Simulation summary

TaNi2 (I4/mmm); r²SCAN; G-modulus 86 GPa; tensile modulus 231 GPa
cubic lanthanum yttrium oxide (La3YO6) (Ia-3, No. 206); HSE06; HSE06 conduction-band complexity factor 0.9; HSE06 conduction-band effective mass in the light-mass direction 0.63 m0; maximum eigenvalue of the electron effective mass tensor at the HSE06 level 0.63 m0; min[E_CB2(k) − E_CB1(k)] for k near the CBM (HSE06) 0.81 eV; assured HSE06 conduction-band complexity factor 0.9; assured HSE06 electron DOS effective mass 0.61 m0
wurtzite-derived orthorhombic zinc tin nitride (Pna21, No. 33), elements: metals; r²SCAN; ΔE for the lowest-energy site swap of two unlike atoms 1.14 eV
orthorhombic Pd-Sn compound Pd5Sn2(101) surface (Pnma, No. 62); r²SCAN; γ_surf 1.32 J/m^2
triclinic Rb2SeTe2Ti (P-1, No. 2); r2SCAN+rVV10; bulk modulus B 14 GPa
InGaO2 (R-3m); r²SCAN; cell volume per atom 12.6 Å3/atom
Ti8NbV15O56 (R3); HSE06; theoretical VBM–CBM gap 3.46 eV
wurtsalt N2ZnZr(10-12) surface (P3m1, No. 156); r²SCAN; γ_surf 1.42 J/m^2
cubic Ca-Ir-Ga compound CaIrGa3 (Pm-3m, No. 221); r²SCAN; ΔHf -0.59 eV/atom
monoclinic tungsten iridium boride (W15IrB16) (C2, No. 5); r²SCAN; G-modulus 176 GPa; tensile modulus 452 GPa
monoclinic Co3Ge5Si (C2/m, No. 12); r²SCAN (remark: the magnetic order is undecided); magnetic moment 0.11 Bohr magnetons per atom
CaPtO3 (Cmcm); a hybrid's calculation of manganese's light (HSE06 ΔSCF on r2SCAN+U's structure, scaled to measurement); emission energy Eem of Mn²⁺ 2.162 eV
Tb4SiSe3 (I4/mmm); r²SCAN; cell volume per atom 24.4 Å3/atom
cubic Nb-Ni-Rh compound Nb6NiRh (Pm-3, No. 200); r²SCAN; theoretical density 8.95 g/cm³; decomposition energy ΔEd (compound minus competing phases) 33 meV per atom; cohesion energy 6.28 eV/atom; electronic density of states at the Fermi level N(EF) 0.76 per eV per atom
Ba4Ta2O9 (P63/m), interstitial O; r²SCAN; binding energy of a single interstitial O atom -0.27 eV; partial atomic volume of a single added O atom 2.1 Å^3; change in total magnetization of the cell upon insertion of one O atom 0.00 μB
orthorhombic calcium gallium arsenide (Ca3GaAs3) (Pnma, No. 62); r²SCAN; ΔE for the lowest-energy site swap of two unlike atoms 1.94 eV
Ca2V2O7 (C2/m); a learned potential, harmonic, on a structure that the potential relaxed and DFT didn't; MLIP-predicted lowest ω_opt(Γ) (< 0 if imaginary) 110 cm-1; ω_max(Γ) (MLIP, no LO-TO splitting) 930 cm-1; lowest vibrational wavenumber among modes that double the unit cell (machine-learned force field, negative when imaginary) 52 cm-1; MLIP minimum phonon frequency ω_min (negative if imaginary, otherwise 0) 0 cm-1; maximum phonon frequency (machine-learning potential) 1013 cm-1; ⟨ωph⟩ (ML potential) 385 cm-1
orthorhombic lanthanum molybdenum oxide (LaMoO3) (Pnma, No. 62); r²SCAN; magnetic moment 0.00 Bohr magnetons per atom
rhombohedral gadolinium thorium antimonide (GdThSb2) (R-3m, No. 166); r2SCAN+rVV10; ΔHf -1.23 eV/atom
tetragonal Cr-Pt-Al compound Cr3Pt12Al (P4/mmm, No. 123); r²SCAN; ΔHf -0.43 eV/atom
tetragonal GeIn2Te (I-42d, No. 122), V_{Te}^{×}, Te-rich conditions; r2SCAN+rVV10; formation energy 2.90 eV
cubic titanium aluminum carbide (Ti6Al2C) (Fm-3m, No. 225); r²SCAN; crystal elongation from the Wulff construction 1; flatness of the Wulff polyhedron 1; area fraction of the dominant facet family in the Wulff shape 60.2 %; average surface energy γ_avg of the Wulff particle 1.91 J/m^2; nanoparticle formation energy (size 5 nm) -0.215 eV/atom; sphericity of the Wulff shape 0.93
tetragonal titanium tantalum nitride (TiTaN) (P4/nmm, No. 129); r²SCAN; G-modulus 100 GPa; tensile modulus 264 GPa
triclinic AuO16P3Y4 (P1, No. 1); r²SCAN; theoretical density 5.24 g/cm³; decomposition energy ΔEd (compound minus competing phases) 172 meV per atom; cohesion energy 5.86 eV/atom